First-principles data

Compound; Symmetry; Theory; Remark; Result; experiment
monoclinic CaCoAlO4; #11; DFT-r2SCAN; -; net magnetic moment μ 0.00 μB/atom; -
tetragonal La3Sc2Ge3; #123; DFT-r2SCAN; the magnetic order is undecided; "largest atomic magnetic moment 0.19 Bohr magnetons; saturation magnetization 0.04 T; magnitude of the spin polarisation P at the Fermi energy 47 %; ferromagnetic stabilization energy relative to the lowest competing magnetic order 1 meV per magnetic atom"; -
CdSnO3; Pnma; DFT-HSE06; -; calculated energy gap 2.57 eV; optical gap = 3.0 eV (at an unstated temperature)
tetragonal BaMgPF; #129; DFT-r2SCAN; -; "volumetric mass density 3.96 g/cm^3; formation energy ΔEcp relative to the most competing phases -30 meV/atom; cohesive energy per atom 4.31 eV/atom"; -
monoclinic AlWReO8; #11; DFT-r2SCAN; -; "volumetric mass density 5.47 g/cm^3; formation energy ΔEcp relative to the most competing phases 13 meV/atom; cohesive energy per atom 6.08 eV/atom"; -
rucklidgeite (PbBi2Te4); -; vdW-DF3-opt2; -; cell volume per atom 34.3 Å^3/atom; -
BaC6; P63/mmc; r2SCAN+rVV10; -; formation enthalpy -0.16 eV/atom; -
HF/trifluoroacetic acid at 120 °C and 20000 Pa; -; PBE-D3; the pressure is the additive's, beside 1,000 Pa of HF; "energy of the helper-mediated transition state (TS) on nitride -0.64 eV; fractional contribution of the additive to the nitride etch rate 1; common logarithm of the nitride etching rate in nanometres per minute 2.79; log10 of the selectivity toward nitride 8.24"; -
ThCr2Si2-type BaPd2As2; -; DFT-r2SCAN; -; "volumetric mass density 7.80 g/cm^3; formation energy ΔEcp relative to the most competing phases 25 meV/atom; cohesive energy per atom 4.02 eV/atom; N(EF) 0.42 per eV per atom"; -
monoclinic CsKWO4; #12; DFT-r2SCAN; -; net magnetic moment μ 0.00 μB/atom; -
hexagonal LiScBi; #194; DFT-PBE; -; formation enthalpy -0.56 eV/atom; -
cubic ErNbRu2; #225; DFT-PBEsol; -; cell volume per atom 16.6 Å^3/atom; -